Formula & Space group & System & Theory & Calculated lowest direct band-gap energy E$_{dir}$ [eV] & expt. \\
\hline
tetragonal barium titanate & P4mm & at 8 GPa & HSE & 3.418 & BaTiO3 (tetragonal, P4mm) at ambient pressure: smallest direct gap 3.05 eV (single crystal, 298 K, from k^2 extrapolation, optical absorption edge) \\
cubic lanthanum aluminate & Pm$\bar{3}$m & +1% uniaxial strain along [110] & HSE06@PBE & 5.200 & unstrained LaAlO3 (perovskite, R-3c): band gap 5.6 eV \\
GeSi$_{5}$ & Imm2 & +2% uniaxial strain along [001] & HSE06@PBE & 1.707 & - \\
HgSnSeTe & - & atomically thin sheet, +0.75% biaxial strain in its plane & WC & 0.408 & - \\
rock-salt barium oxide & - & - & GW (G0W0@PBE) & 3.086 & smallest direct gap 3.98 eV (NaCl type, single crystal, 2 K, direct gap at X point) \\
ordered Ge$_{0.25}$Si$_{0.75}$ & P3m1 & - & TPSS & 0.820 & - \\
SiO$_{2}$ (silica) & C2/c & - & GGA-PBE & 5.553 & SiO2 (P42/mnm): optical gap 8.75 eV (single crystal, 290 K, optical absorption threshold) \\
ordered AlP$_{0.5}$As$_{0.5}$ & R3m & - & GW (G0W0@PBE) & 2.965 & - \\
AgNO$_{2}$ (silver nitrite) & Imm2 & +2.4% uniaxial strain along [100] & r2SCAN+D4 & 1.803 & - \\
B$_{3}$Sb$_{2}$As & Imm2 & +1.5% biaxial strain in the (001) plane, other dimensions held & HSE06+D3(BJ) & 1.926 & - \\
PbSiO$_{3}$ (lead metasilicate) & Pm$\bar{3}$m & - & GGA-PBE & 3.278 & - \\
Zn$_{2}$CdMgO$_{4}$ & P3m1 & -0.5% biaxial strain in the (0001) plane & GGA-PBE & 0.429 & - \\
HgSO$_{4}$ (mercuric sulfate) & F$\bar{4}$3m & - & r2SCANh & 3.169 & - \\
rock-salt zinc oxide & Fm$\bar{3}$m & +3% shear strain between [110] and [001] & r²SCAN & 2.900 & unstrained ZnO (wurtzite, P63mc): band gap 3.37 eV (bulk) \\
SnSiO4 & P-3m1 & - & GGA-PBE & 1.549 & - \\
GeO$_{2}$ (germanium dioxide) & P6$_{4}$22 & - & GGA-PBEsol & 3.274 & GeO2 (rutile, P42/mnm): band gap 4.68 eV (10 K, optical absorption) \\
NbKO$_{2}$S & P4mm & +1.5% biaxial strain in the (001) plane & GGA-PBEsol & 1.753 & - \\
TiSiO$_{4}$ (titanium orthosilicate) & Pmn2$_{1}$ & on the lattice of SnSiO4 & GGA-PBEsol & 1.883 & - \\
2H-tungsten diselenide & - & +1.6% uniaxial strain along [1-100], other dimensions held & GFN1-xTB (tight binding) & 1.851 & unstrained WSe2 (P63/mmc): smallest direct gap 1.69 eV (0 K, reflectance of the A exciton) \\
brookite (titanium dioxide) & - & -0.8% biaxial strain in the (010) plane & LDA+U & 2.696 & unstrained TiO2 (brookite, Pbca): band gap 3.2 eV (direct) \\
YScMgO$_{4}$ & Aem2 & at 3 GPa & HSE & 5.297 & - \\
CdSnO$_{3}$ (cadmium metastannate) & C2/m & -1% biaxial strain in the (010) plane & AM05 & 0.254 & unstrained CdSnO3 (Pnma): band gap 3.0 eV (powder) \\
ordered W$_{0.5}$Mo$_{0.5}$S$_{2}$ & P$\bar{6}$m2 & - & HSE & 2.100 & W0.5Mo0.5S2 (alloy, P63/mmc): smallest direct gap 1.92 eV (80 K, reflectance) \\
ordered InP$_{0.5}$As$_{0.5}$ & P$\bar{4}$m2 & - & PBE0 & 1.433 & - \\